First-principles data

Rb4HClBr2 (space group P2/m), uniaxial strain ∥ [001]: -2% / hybrid DFT (HSE06) / volume 37.4 Å³ per atom
ordered Mg0.75Zn0.25Se (space group Cmmm) / DFT (r2SCAN) / volume 20.0 Å³ per atom
GaCl3 (space group P-1), under 1.5 GPa pressure / rVV10 / volume 24.3 Å³ per atom [experimental value: GaCl3 (C2/m) at ambient pressure: volume = 29.31 Å³/atom (diffraction)]
CsCl3 (space group R-3m) / hybrid DFT (HSE06) / volume 34.1 Å³ per atom
La4NiPt3Si4 (space group C2) / hybrid DFT (HSE06) / volume 21.6 Å³ per atom
ZrRh2Li (space group P4/mmm) / DFT (LDA) / volume 14.3 Å³ per atom
Sr2LaHfO6 (space group C2/m) / DFT (r2SCAN) / volume 15.7 Å³ per atom
rock-salt YN (space group Fm-3m), +1.5% biaxial strain in the (001) plane / vdW-DF / volume 15.5 Å³ per atom [experimental value: unstrained YN (Fm-3m): volume = 14.65 Å³/atom (diffraction)]
SnGe2C (space group R3m) / BEEF-vdW / volume 20.4 Å³ per atom
Ta2Ru2CN (space group Pm) / vdW-DF2 / volume 13.8 Å³ per atom
Cu2O (space group Fm-3m) / MACE-MPA-0 (machine-learned potential) / volume 11.6 Å³ per atom [experimental value: Cu2O (Pn-3m): volume = 12.97 Å³/atom (diffraction)]
SnPt2S2Se4 (space group C2) / rVV10 / volume 23.4 Å³ per atom
Ag2SiS3 (space group C2/c) / hybrid DFT (HSE06) / volume 21.9 Å³ per atom
ordered Mo2Sn0.5Ge0.5C (space group P-6m2) / r2SCAN+SOC / volume 14.0 Å³ per atom
Pt2Mo-type MoNi2 / r2SCAN+rVV10 / volume 11.9 Å³ per atom
AlVO4 (space group F-43m) / DFT (r2SCAN) / volume 20.9 Å³ per atom
ordered CuS0.8Te0.2 (space group R3m) / DFT (r2SCAN) / volume 18.6 Å³ per atom
Sc6Bi3TeSe2 (space group C2/m) / DFT (r2SCAN) / volume 24.5 Å³ per atom
Nb2Ru (space group I4/mmm) / PET-OMAD-S (machine-learned potential) / volume 16.2 Å³ per atom
HgInAt4 (space group I-4) / DFT-PBEsol / volume 44.3 Å³ per atom
Sb2SO6 (space group C2/c) / DFT-PBEsol / volume 13.4 Å³ per atom
TiP2O6F2 (space group P-3m1), +1.5% isotropic strain within the (0001) plane / optB88-vdW (remark: doubtful: it relaxed to a cell whose proportions differ from the given one's by over 8%) / volume 12.2 Å³ per atom
BaCa5Sr3Mg3 (space group Cmm2) / DFT-PBEsol / volume 39.7 Å³ per atom
ordered Mg0.2Hg0.6Zn0.2S (space group R3m) / MACE-MPA-0 (machine-learned potential) / volume 24.9 Å³ per atom